With HSE06, we obtain for Ru4Ag2CuNi5 [Cm] (Cm site ordering, fraction of unlike pairs = 33%) (remark: doubtful: it includes the strain energy of another functional's geometry) a total energy with respect to the Cm configuration with 44% unlike-atom pairs of -4.288 meV per atom.
Calculations on AuP3O8 [C2/m] with PBEsol yield an electron effective mass m* of 0.61 m_e.
Calculations on In2PbS5 [P1] (with the lattice vectors of In2SnS5) with r2SCAN yield an electron effective mass m* of 0.35 m_e.
With PET-OMAD-S (machine-learned potential), we obtain for Ir3Si [I4/mcm] ((001) biaxial strain, ε_∥ = +4.5%, ε_⊥ = 0) a strain energy of 101.3 meV per atom and an average of the two in-plane principal stresses (tension taken as positive) of 23.69 GPa.
Calculations on LaZnPS [R-3m] with r2SCAN yield an atomic volume of 23 Å³/atom.
Calculations on Cs2KRhCl6 [Fm-3m] with PET-OMat-S (machine-learned potential) yield an E_form of -1.6 eV/atom.
With PBEsol, we obtain for GaInBi2 [Ama2] an atomic volume of 35 Å³/atom.
With r2SCAN, we obtain for RbK2Cu3P2 [R-3m] (+1.5% uniaxial strain along [11-20]) a hole conductivity effective mass (directional harmonic mean) of 0.833 m_e, a strain energy of 0.491 meV per atom and a stress along the uniaxial loading direction (positive for tension) of 0.438 GPa.
Calculations on Mg3Cu4In [I4/mmm] with PET-OMat-S (machine-learned potential) yield a lowest zone-centre optic mode frequency (negative when imaginary) of 68.01 cm^-1.
With PBEsol, we obtain for rock-salt TlCl [Fm-3m] (+2% isotropic strain within the (110) plane) an atomic volume of 32 Å³/atom. As measured, unstrained TlCl (Pm-3m) has a volume of 29.68 Å³/atom (diffraction).
With MACE-MPA-0 (machine-learned potential), we obtain for Ta3Co4Ge2Si2 [Immm] (remark: without LO-TO splitting) a highest-frequency Γ mode without LO–TO splitting of 441 cm^-1.
With HSE06, we obtain for CaAuSb [P63mc] ((10-10) biaxial strain, ε_∥ = +2.4%, ε_⊥ = 0) a computed E_gap of 0.0 eV.